First-principles data

PBE+U run on BaMnF4 in Cmc21 finished: net spin moment = 0.00 Bohr magnetons per atom
PBEsol run on orthorhombic Ni₃Ag in Cmmm finished: net spin moment = 0.36 Bohr magnetons per atom
LAK run on cubic CoS₂ (cobalt disulfide) in Pa3̄ finished: net spin moment = 0.33 Bohr magnetons per atom [measured: saturation moment per atom = 0.3 μB (cubic pyrite)]
rSCAN run on monoclinic FeCoGeSi in P2₁ finished: net spin moment = 0.28 Bohr magnetons per atom
PBEsol run on trigonal CoFe in P3̄m1, under biaxial strain of -1.5% in the (101̄0) plane (remark: doubtful) finished: net spin moment = 0.00 Bohr magnetons per atom [measured: unstrained CoFe (CsCl type (B2), Pm-3m): saturation moment per atom = 2.35 μB (atomically ordered)]
PBE+U run on Ba5Ta2V2O15 in P-3m1 finished: net spin moment = 0.00 Bohr magnetons per atom
PBEsol run on SrYCoO4 in Cmcm, Amm2 order with 78% unlike pairs finished: net spin moment = 0.12 Bohr magnetons per atom
PBE+U run on monoclinic Sc₂BiFeO₆ in Cm, under biaxial strain of +1% in the (001) plane finished: net spin moment = 0.50 Bohr magnetons per atom
PBE run on L10 iron platinum finished: net spin moment = 1.63 Bohr magnetons per atom [measured: net moment = 1.7 μB/atom]
RPBE run on hexagonal NaNiO₂ (sodium nickel oxide) in P6₃/mmc finished: net spin moment = 0.25 Bohr magnetons per atom
LAK run on cubic KMoIn₂F₆ in Fm3̄m finished: net spin moment = 0.30 Bohr magnetons per atom
HSE06 run on hexagonal WVS₄ in P6̄m2, under biaxial strain of +1% in the (0001) plane finished: net spin moment = 0.17 Bohr magnetons per atom
optB88-vdW run on monoclinic HfVO₄ in Pc, P = 7.5 GPa finished: net spin moment = 0.17 Bohr magnetons per atom
PBE run on cubic CoNi₃Cu₈ in Pm3̄m, under biaxial strain of -3.6% in the (110) plane finished: net spin moment = 0.14 Bohr magnetons per atom
PBE+U run on BiNi7O12 in Cm finished: net spin moment = 0.35 Bohr magnetons per atom
PBEsol run on orthorhombic BaGdSi₄ in Immm, under biaxial strain of +2% in the (010) plane finished: net spin moment = 1.14 Bohr magnetons per atom